{"compound": "rhombohedral BiFeO3", "space_group": "R3c", "experimental value": "highest zone-centre phonon 525 cm⁻¹ (rhombohedral R3c, bulk sample, E mode, Raman spectroscopy)", "method": "HSE06", "frequency of the highest optical mode at Γ calculated with the HSE06 hybrid functional, neglecting LO–TO splitting [cm⁻¹]": 674, "HSE06 Raman efficiency of the most intense line above 50 cm⁻¹ [10⁻⁹ per cm and steradian]": 799.7, "total Raman scattering efficiency above 50 cm⁻¹ (HSE06, LO modes excluded) [10⁻⁹ per cm and steradian]": 3057.4, "area of the most intense Raman band as a percentage of the total spectral area (HSE06) [%]": 26}
{"compound": "CaPdP2O7", "space_group": "Imma", "method": "strained cells' levels (r2SCAN, without spin-orbit coupling)", "deformation potential constant E1 for electrons [eV]": 3.2}
{"compound": "silver zinc gallium selenide (AgZn2GaSe4)", "space_group": "I-42m", "method": "ensemble Monte Carlo (on r2SCAN's valleys corrected by HSE06)", "electron ⟨v⟩ over the first 50 nm travelled at F = 100 kV/cm [10⁷ cm/s]": 3.68, "electron drift velocity under an applied field of 100 kV/cm [10⁷ cm/s]": 0.68}
{"compound": "gallium aluminum antimonide (GaAlSb2)", "space_group": "R3m", "method": "HSE06", "frequency of the highest optical mode at Γ calculated with the HSE06 hybrid functional, neglecting LO–TO splitting [cm⁻¹]": 324, "HSE06 IIR of the most intense line [km/mol per formula unit]": 291, "volume-normalized sum of all IR mode intensities calculated with HSE06 [km/mol per Å³]": 5.74, "HSE06 IR intensity ratio I_max/ΣI [%]": 43, "position of the strongest IR peak (HSE06) [cm⁻¹]": 320}
{"compound": "Al6Ge5", "space_group": "R-3c", "method": "r²SCAN", "r2SCAN phonon thermal conductivity in the a direction at 300 K from Boltzmann transport theory [W/mK]": 6.21, "κ_lat,b (300 K, BTE, r2SCAN) [W/mK]": 6.21, "κL along c at 300 K (r2SCAN-BTE) [W/mK]": 7.02, "κ-weighted median phonon MFP (r2SCAN, BTE, 300 K) [nm]": 204.7, "κL (avg., isotopically pure, 300 K, r2SCAN-BTE) [W/mK]": 6.58, "four-phonon contribution to the total scattering rate of heat-carrying phonons at 300 K (BTE, r2SCAN) [%]": 8.7}
{"compound": "bismuth gallium oxide (Bi2Ga4O9)", "space_group": "P2_12_12", "system": "temperature: 900, bands: hse06, carriers: electrons, doping: 19", "method": "strained cells' levels (r2SCAN, without spin-orbit coupling)", "deformation potential constant E1 for electrons [eV]": 2.5}
{"compound": "Ca2Cu3", "space_group": "Cmcm", "method": "r²SCAN", "E_f [eV atom⁻¹]": -0.08}
{"compound": "LiBeP", "space_group": "P4/nmm", "method": "r2SCAN+rVV10", "magnetic moment [μB per atom]": 0.00}
{"compound": "barium calcium titanium oxide (BaCaTi2O6)", "space_group": "Amm2", "method": "r2SCAN, without spin-orbit coupling, over all directions", "electron band mass [mₑ]": 0.85}
{"compound": "gallium aluminum telluride (GaAl2Te3)", "space_group": "C2/m", "method": "r²SCAN", "r2SCAN-calculated ε_inf": 6.82}
{"compound": "lithium dysprosium oxide (LiDyO2)", "space_group": "Pnma", "method": "r2SCAN0", "E_f [eV atom⁻¹]": -3.22}
{"compound": "V3MoO6", "space_group": "R3", "method": "HSE06", "computed band gap [eV]": 1.52}
{"compound": "CrNb(P2O7)2", "space_group": "P1", "system": "temperature: 600", "method": "Boltzmann equation in r2SCAN+U", "mean relative phonon linewidth at 600 K (BTE, r2SCAN+U) [%]": 3.34, "coherence fraction κC/κL at 600 K (r2SCAN+U, BTE) [%]": 26.39}
{"compound": "Nb2AlC MAX phase", "method": "r2SCAN, for the best-conducting or the mean polarisation", "remark": "above a zero of ε1 at 1.44 eV that is too damped to count", "lowest plasmon energy (best-conducting or mean polarization) [eV]": 19.11}
{"compound": "TcIr3", "space_group": "P63/mmc", "method": "r²SCAN", "density ρ [g/cc]": 19.82, "energy above the convex hull of competing phases [meV per atom]": 23, "cohesive energy (E_coh) [eV atom⁻¹]": 7.06, "DOS(EF) [per eV per atom]": 0.90}
{"compound": "thulium silver sulfide (TmAgS2)", "space_group": "I4_1md", "method": "r2SCANh", "remark": "4f levels left out", "computed lowest direct bandgap [eV]": 3.26, "computed band gap in the presence of spin-orbit coupling [eV]": 1.93}
{"compound": "SnS2", "space_group": "Fdd2", "experimental value": "SnS2 (P-3m1): density 4.49 g/cm³, cohesive energy 3.49 eV per atom (heats of formation)", "method": "r2SCAN+rVV10", "density ρ [g/cc]": 3.33, "energy above the convex hull of competing phases [meV per atom]": 122, "cohesive energy (E_coh) [eV atom⁻¹]": 3.61}
{"compound": "Ag2FeSnTe4", "space_group": "I-42m", "method": "r²SCAN", "E_f [eV atom⁻¹]": -0.13}
{"compound": "Sc5O5N", "space_group": "Cm", "method": "r²SCAN", "cell volume per atom [Å³/atom]": 11.7}
{"compound": "thallium manganese tin selenide (Tl2MnSnSe4)", "space_group": "I-42m", "method": "r2SCAN+rVV10", "elastic shear modulus [GPa]": 16, "modulus of elasticity [GPa]": 41}
{"compound": "calcium molybdenum oxide (Ca3MoO6)", "space_group": "P2_1/c", "system": "(112) surface plane", "method": "r²SCAN", "surface energy σ [J m⁻²]": 1.03}
{"compound": "zinc hafnium oxide (ZnHfO3)", "space_group": "R-3c", "method": "Meep, on r2SCAN with the gap of HSE06", "efficiency of one zone of a flat lens at a wavelength of 365 nm [%]": 62.7}
{"compound": "lead titanium oxide (Pb2TiO4)", "space_group": "Pnma", "method": "HSE06", "ε_inf": 4.46, "lowest Γ-point optical vibrational wavenumber [cm⁻¹]": -95, "highest Γ-point phonon frequency including LO–TO splitting [cm⁻¹]": 772}
{"compound": "C", "space_group": "Immm", "experimental value": "C (Fd-3m): thermal conductivity 2200 W/(m K) (300 K)", "method": "Boltzmann equation in r2SCAN+rVV10", "coherence fraction κC/(κP + κC) at 300 K from r2SCAN BTE calculations [%]": 0.20, "r2SCAN Boltzmann-equation mean phonon linewidth relative to frequency at 300 K [%]": 0.13, "r²SCAN+rVV10 κl,avg at T = 300 K [W/mK]": 87.5}
{"compound": "Cs2AgZn(SCN)5", "space_group": "Pmn2_1", "experimental value": "volume 22.55 Å³/atom (293 K, diffraction)", "method": "r2SCAN+rVV10", "cell volume per atom [Å³/atom]": 21.5}
{"compound": "In2SiSe", "space_group": "I-42d", "method": "r2SCANh", "computed lowest direct bandgap [eV]": 1.20, "computed band gap in the presence of spin-orbit coupling [eV]": 1.14, "density ρ [g/cc]": 4.87, "energy above the convex hull of competing phases [meV per atom]": 68}
{"compound": "Sr6CaSn(BO3)6", "space_group": "R-3", "method": "r²SCAN", "magnetic moment [μB per atom]": 0.00}
{"compound": "Rh2In5", "space_group": "P63/mmc", "method": "rev-vdW-DF2", "computed band gap [eV]": 0.00}
{"compound": "Zr4CuAl intermetallic", "space_group": "P-6m2", "method": "r²SCAN", "magnetic moment [μB per atom]": 0.00}
{"compound": "copper magnesium aluminum telluride (CuMg2AlTe4)", "space_group": "I-42m", "system": "temperature: 300, mass of: Te, mass: 79.0", "method": "Boltzmann equation in r2SCAN, with Te's mass set to 79", "orientation-averaged phonon thermal conductivity at 300 K from the Boltzmann transport equation using r²SCAN and a modified mass for one element [W/mK]": 6.57, "lattice thermal conductivity along the most conductive direction at 300 K (BTE, r2SCAN, atomic mass of one element changed) [W/mK]": 6.76, "minimum over directions of the lattice thermal conductivity κl at 300 K from r2SCAN Boltzmann transport with mass substitution on one element [W/mK]": 6.21, "ratio of maximum to minimum directional lattice thermal conductivity at 300 K from the Boltzmann transport equation with r2SCAN and an altered atomic mass for one element": 1.09, "κ_lat (avg., isotopically pure, 300 K, r2SCAN-BTE, mass of one element modified) [W/mK]": 6.70, "mean phonon Γ/ω at 300 K (r2SCAN BTE, atomic mass of one species altered) [%]": 1.35}
{"compound": "BeSnSb2", "space_group": "I-42d", "method": "strained cells' levels (r2SCAN, without spin-orbit coupling)", "deformation potential constant for holes [eV]": 2.3}
{"compound": "thallium barium telluride (Tl2BaTe2)", "space_group": "R-3m", "method": "r2SCAN+rVV10", "incompressibility [GPa]": 25}